{"formula": "PbSe", "case": "two-dimensional crystal", "xc": "r²SCAN", "IP [eV]": 4.63}
{"formula": "2H-WSe₂", "xc": "rev-vdW-DF2", "G_Hill [GPa]": 37.75, "E_Hill [GPa]": 90.71, "C11 [GPa]": 191.6, "C12 [GPa]": 38.10, "C13 [GPa]": 11.50, "lab value": "WSe2 (P63/mmc): Young's modulus = 258.6 GPa (monolayer)"}
{"formula": "CdHg₅Te₆", "sg": "C2", "case": "under biaxial strain of +2% in the (001) plane", "xc": "GLLB-SC", "calculated direct gap Eg,dir [eV]": 1.289}
{"formula": "Pb2TiZrO6", "sg": "P4/mmm", "xc": "SevenNet-l3i5+D3(BJ) (machine-learned potential)", "atomic volume [A^3/atom]": 13.5}
{"formula": "Li₂MnV₃O₈", "sg": "R3m", "case": "at a pressure of 2 GPa", "xc": "PW91", "calculated bandgap energy [eV]": 0.30}
{"formula": "RuNi₂Si₆", "sg": "I4/mmm", "xc": "SevenNet-l3i5 (machine-learned potential)", "enthalpy of formation [eV per atom]": -0.41}
{"formula": "Mn₂GaO₄", "sg": "Fd3̄m", "xc": "PBE+U", "enthalpy of formation [eV per atom]": -2.06}
{"formula": "YScInN₃", "sg": "Imm2", "xc": "GGA-PBEsol", "energy relative to the C2/m ordering with 71% unlike pairs [meV/atom]": -13.89}
{"formula": "Sr₃PCl₃", "sg": "Pm3̄m", "xc": "GGA-PBE", "hole effective mass (harmonic mean over directions) [mₑ]": 0.412}
{"formula": "Hf2PtS5Se", "case": "sheet, +2% uniaxial strain in its plane, at right angles to a shortest lattice vector", "xc": "HSE06@PBE", "calculated direct gap Eg,dir [eV]": 2.076}
{"formula": "monoclinic GaAlO₃", "xc": "GLLB-SC", "hole effective mass (harmonic mean over directions) [mₑ]": 5.125}
{"formula": "HfSi₄C₅", "sg": "Cm", "xc": "PET-MAD-S 1.6 (machine-learned potential)", "G_Hill [GPa]": 118.1, "E_Hill [GPa]": 296.2, "VRH Poisson's ratio": 0.254, "polycrystalline longitudinal sound velocity [km/s]": 8.341, "isotropic aggregate VS [km/s]": 4.789, "Debye temperature derived from elastic moduli [K]": 705.4}
{"formula": "TiMoN₂", "sg": "P3m1", "xc": "SevenNet-l3i5 (machine-learned potential)", "wavenumber of the lowest-lying optical phonon at the Brillouin zone centre (negative if imaginary) [cm-1]": 82.02}
{"formula": "Ag₃Cu₂NiSn₂", "sg": "R3m", "case": "at a pressure of 8 GPa", "xc": "DFT-LDA", "atomic volume [A^3/atom]": 14.7}
{"formula": "LuFeCrO4", "sg": "R3m", "xc": "MS2", "DOS within ~0.2 eV of EF [states/eV per atom]": 0.476, "spin polarisation near the Fermi level [%]": -50.42, "largest local spin magnetic moment μ_spin [Bohr magnetons]": 3.791}
{"formula": "TaW", "sg": "Cmme", "case": "+0.5% biaxial strain in the (100) plane", "xc": "PET-OMAD-S (machine-learned potential)", "E_strain [meV/atom]": 0.753, "average in-plane stress (tensile positive) [GPa]": 1.459}
{"formula": "perovskite LaInO₃", "case": "ε = +1.5% along [010], all other strain components zero", "xc": "HSE06@PBE", "calculated bandgap energy [eV]": 3.92}
{"formula": "Li₂ScBiS₄", "sg": "C2/m", "xc": "r²SCAN", "enthalpy of formation [eV per atom]": -1.43}
{"formula": "SnSSe", "sg": "P3̄m1", "case": "under biaxial strain of +1.5% in the (0001) plane", "xc": "PBE+D3(BJ)", "calculated bandgap energy [eV]": 0.61, "lab value": "SnSSe (alloy, P-3m1): band gap = 1.59 eV (nanostructure, diffuse reflectance)"}
{"formula": "Al", "xc": "GGA-PBEsol", "incompressibility [GPa]": 84, "lab value": "bulk modulus = 70 GPa (approximate)"}
{"formula": "ZrGeO4", "sg": "Cmmm", "xc": "GGA-PBEsol", "atomic volume [A^3/atom]": 11.1, "lab value": "ZrGeO4 (I41/a): volume = 10.41 Å³/atom (diffraction)"}
{"formula": "CSi11", "sg": "R3", "xc": "r²SCAN", "calculated direct gap Eg,dir [eV]": 0.908}
{"formula": "CoNi₂Cu", "sg": "P2/m", "case": "ε = -2.4% along [010], all other strain components zero", "xc": "EAM (force field)", "E_strain [meV/atom]": 6.532, "uniaxial tensile stress (negative in compression) [GPa]": -8.123}
{"formula": "SnGeSb4S8", "sg": "Cm", "xc": "GGA-PBE", "atomic volume [A^3/atom]": 26.3}